Computed values

According to DFT-LDA, AgAl in Cmmm has a mean atomic volume of 16.0 Å3/atom. Measurements on AgAl (R-3m) find a volume of 17.18 Å³/atom (diffraction). At the r2SCAN meta-GGA level, LiSr₂ReO₆ in P4/mmm (P4/mmm-type order, 67% pairs of dissimilar atoms) shows a mean atomic volume of 12.2 Å3/atom. At the DFT (PBE) level, AgIn₂Sn in Cmmm shows a mean atomic volume of 25.2 Å3/atom. According to DFT (PBE), InGaAlAs₃ in P3m1 has a mean atomic volume of 25.6 Å3/atom. According to r2SCAN+rVV10, BiAlSb₂ in P4̄m2 has a mean atomic volume of 35.6 Å3/atom. At the PET-OMat-S (machine-learned potential) level, InAuO in Cmme (under 9 GPa) shows a mean atomic volume of 17.8 Å3/atom. According to DFT (PBEsol), GeYSbS4 in I-4m2 (at 1 GPa) has a mean atomic volume of 22.1 Å3/atom. According to SevenNet-l3i5 (machine-learned potential), Ti₂WN₃ in Immm has a mean atomic volume of 9.8 Å3/atom. At the PBEsol+D3(BJ) level, LuAuGe in P6₃mc shows a mean atomic volume of 18.8 Å3/atom. Experiment gives LuAuGe (P63mc) a volume of 19.68 Å³/atom (diffraction). At the optB88-vdW level, cubic BaTiO3 in Pm-3m (+1.5% biaxial strain in the (001) plane) shows a mean atomic volume of 13.3 Å3/atom. Measurements on unstrained BaTiO3 (Pm-3m) find a volume of 12.87 Å³/atom (diffraction). According to PET-OMat-S+D3(BJ) (machine-learned potential), In₅Al₂PAs₆ in Imm2 has a mean atomic volume of 26.3 Å3/atom. According to GFN1-xTB (tight binding), ordered Si₀.₅Ge₀.₅ in R3̄m (+1% biaxial strain parallel to (0001)) has a mean atomic volume of 23.5 Å3/atom. According to PBE+D3(BJ), Mo₃SnS₄Se₄ in Pmm2 (-2.25% biaxial strain parallel to (010)) has a mean atomic volume of 19.4 Å3/atom. At the MACE-MPA-0 (machine-learned potential) level, ordered Ta₀.₂₅Nb₀.₇₅O₂ in C2/m (uniaxially strained by +1% along [100]) shows a mean atomic volume of 12.2 Å3/atom. At the rigid-ion Morse (force field) level, ordered Mg₀.₅Zn₀.₅O in P4/mmm (-1.5% biaxial strain parallel to (100)) shows a mean atomic volume of 9.1 Å3/atom. At the PET-OMat-S (machine-learned potential) level, ordered Zr₀.₅Ti₀.₅S₂ in I4̄m2 shows a mean atomic volume of 22.6 Å3/atom. At the r2SCAN meta-GGA level, SnV3Ge4 in P-43m shows a mean atomic volume of 24.2 Å3/atom. According to MACE-MPA-0 (machine-learned potential), SmMn₂Si₂ in I4/mmm (-1% biaxial strain parallel to (001)) has a mean atomic volume of 16.1 Å3/atom. According to r2SCAN meta-GGA, wurtzite CdS in P6₃mc has a mean atomic volume of 25.5 Å3/atom. As measured, it has a volume of 25.12 Å³/atom (diffraction). According to DFT-LDA, cubic perovskite RbMnF3 in Pm-3m (+1% uniaxial strain along [110]) has a mean atomic volume of 14.1 Å3/atom. At the WC level, Mn3PtZn4 in Cmmm shows a mean atomic volume of 13.3 Å3/atom. According to DFT (PBEsol), half-Heusler ScNiSb in F-43m has a mean atomic volume of 18.3 Å3/atom. At the PET-OMat-S (machine-learned potential) level, WFeCu₂Sb₂ in P4mm (uniaxially strained by +3% along [110]) shows a mean atomic volume of 16.8 Å3/atom. At the PBE+D3 level, LiOH in P4/nmm shows a mean atomic volume of 8.7 Å3/atom. As measured, LiOH (P4/nmm) has a volume of 9.08 Å³/atom (diffraction). At the DFT (PBE) level, GeBiGaS4 in I-4m2 shows a mean atomic volume of 22.4 Å3/atom. According to DFT (PBEsol), GeScInSe₄ in I4̄m2 (uniaxially strained by -2% along [001]) has a mean atomic volume of 23.1 Å3/atom. According to DFT (PBEsol), Ga3As2Sb in Imm2 has a mean atomic volume of 24.8 Å3/atom. According to DFT-LDA, MgAgAs-type ErNiSb has a mean atomic volume of 19.8 Å3/atom. In experiments on it, the volume is 20.55 Å³/atom (diffraction). At the SevenNet-l3i5 (machine-learned potential) level, BiScO₃ in Pnma (uniaxially strained by -1.5% along [100]) shows a mean atomic volume of 13.3 Å3/atom. Experiment gives unstrained BiScO3 (C2) a volume of 13.73 Å³/atom (diffraction). According to MACE-MPA-0 (machine-learned potential), In₂NBr in R3m has a mean atomic volume of 25.2 Å3/atom. According to MACE-MPA-0 (machine-learned potential), NbInS₂ in P6̄m2 has a mean atomic volume of 21.5 Å3/atom. According to DFT-LDA, Ge3C2 in Imm2 has a mean atomic volume of 13.7 Å3/atom.